[r2SCAN] KBa2ReO6 in P21/c: modulus of rigidity = 29 GPa, elastic modulus (E) = 77 GPa
[r2SCAN] La11AgAl6B60 in P4/mmm: net magnetic moment μ = 0.00 μB per atom
[r2SCAN] MoNaO3(110) slab in No. 204: surface energy = 1.20 J/m^2
[r2SCAN] Au6NiMg9 in No. 221: average volume per atom = 17.4 Å3/atom
[r2SCAN+U] V8Co3O24(010) slab in No. 2, on: anion: anion-site hydrogen adsorption energy ΔE_ads = -2.21 eV
[r2SCAN] MgSrBa2Si2O8 in No. 164: ρ = 4.89 g/cm^3, ΔE vs. competing phases = 63 meV/atom, energy of cohesion = 6.00 eV/atom
[HSE06] ZnMgSiO4 in No. 148: calculated lowest direct bandgap = 5.44 eV
[r2SCAN+rVV10] BPS4 (boron thiophosphate) in No. 4: ρ = 2.34 g/cm^3, ΔE vs. competing phases = -27 meV/atom, energy of cohesion = 4.04 eV/atom [measured: BPS4 (α, orthorhombic, I222): density = 1.98 g/cm³ (experimental, not X-ray)]
[r2SCAN] SiC (silicon carbide) in No. 187: E_form = -0.20 eV/atom [measured: SiC (β, F-43m): formation enthalpy = -65 kJ/mol, or -0.337 eV/atom (298.15 K)]
[HSE06 with spin-orbit coupling where it matters, at 300 K] CaBePH in P4/nmm: valence-band DOS effective mass md* from HSE06 = 2.63 m0
[PBEsol] FeB (iron monoboride) in No. 62: average volume per atom = 7.7 Å3/atom [measured: volume = 8.23 Å³/atom (300 K, diffraction)]
[r2SCAN] gamma-tricalcium phosphate: net magnetic moment μ = 0.00 μB per atom